Simulation summary

1. rutile VO₂: r2SCAN+SOC DOS near E_F (about ±0.2 eV) 0.459 states/eV per atom, maximum local spin moment 1.113 Bohr magnetons, largest orbital moment magnitude on any atom 0.022 Bohr magnetons
2. IrPdO₄ [Cmmm]: HSE06 DOS near E_F (about ±0.2 eV) 0.117 states/eV per atom, electron spin polarization in an energy window around E_F -22.47 %, G_H 98.42 GPa, Young's modulus (Voigt–Reuss–Hill average) 262.7 GPa, maximum local spin moment 0.588 Bohr magnetons, Poisson's ratio (Hill) 0.335
3. HfTiTe₄ [P2/m]: r2SCAN+rVV10 DOS near E_F (about ±0.2 eV) 0.324 states/eV per atom
4. YNbGa [P4/nmm]: PBEsol DOS near E_F (about ±0.2 eV) 0.821 states/eV per atom, polarization-averaged intraband plasma energy 3.673 eV, ħω_p,ab 4.247 eV, unscreened plasma frequency along c 2.099 eV, ρ_0λ averaged over transport directions 16.86 10⁻¹⁶ Ω m², bulk resistivity × MFP, basal plane 13.13 10⁻¹⁶ Ω m²
5. TaTiNb₄Si₄ [P4/m], +1% biaxial strain in the (001) plane: HSE03 DOS near E_F (about ±0.2 eV) 0.445 states/eV per atom, strain energy per atom 4.011 meV atom⁻¹, avg. in-plane stress (+ = tension) 3.946 GPa
6. Hf₂NbTe₂ [I4/mmm]: LDA DOS near E_F (about ±0.2 eV) 0.463 states/eV per atom
7. HfCo2ZnGe2 [P-3m1]: TPSS DOS near E_F (about ±0.2 eV) 0.728 states/eV per atom
8. SrYAl₄ [F4̄3m]: LDA DOS near E_F (about ±0.2 eV) 0.565 states/eV per atom, G_H 51.44 GPa, Young's modulus (Voigt–Reuss–Hill average) 124.2 GPa, elastic constant C11 142.1 GPa, elastic constant C12 34.93 GPa, elastic constant C44 50.07 GPa
9. Y₂Sc₂Se₃S [Pm], -3% biaxial strain in the (001) plane: r2SCAN DOS near E_F (about ±0.2 eV) 0.259 states/eV per atom, strain energy per atom 18.39 meV atom⁻¹, avg. in-plane stress (+ = tension) -4.648 GPa
10. tetragonal YSi₂, +0.5% biaxial strain in the (001) plane: rev-vdW-DF2 DOS near E_F (about ±0.2 eV) 0.401 states/eV per atom, strain energy per atom 0.381 meV atom⁻¹, avg. in-plane stress (+ = tension) 0.383 GPa
11. AuCu₂Sn [P3m1]: HSEsol+SOC DOS near E_F (about ±0.2 eV) 0.286 states/eV per atom, ⟨v_F⟩ 10.20 10⁵ m/s
12. CdSe [P6₃/mmc]: WC DOS near E_F (about ±0.2 eV) 0.041 states/eV per atom
13. Ge₅S₄Te [I4̄m2]: HSE06 (remark: doubtful: it relaxed to a cell whose proportions differ from the given one's by over 8%) DOS near E_F (about ±0.2 eV) 0.317 states/eV per atom
14. ZnPd₅Al₄ [P4/mmm]: r2SCAN+rVV10 DOS near E_F (about ±0.2 eV) 0.308 states/eV per atom
15. MnPd2Pb [Fm-3m]: AM05 DOS near E_F (about ±0.2 eV) 0.481 states/eV per atom, ⟨v_F⟩ 6.227 10⁵ m/s, electron spin polarization in an energy window around E_F -13.03 %, maximum local spin moment 3.872 Bohr magnetons
16. FeAl [Imma]: PBEsol DOS near E_F (about ±0.2 eV) 0.832 states/eV per atom, ⟨v_F⟩ 2.826 10⁵ m/s, electron spin polarization in an energy window around E_F -33.33 %, maximum local spin moment 1.768 Bohr magnetons; vs experiment: FeAl (Pm-3m): ordered moment 0 μB (for Fe)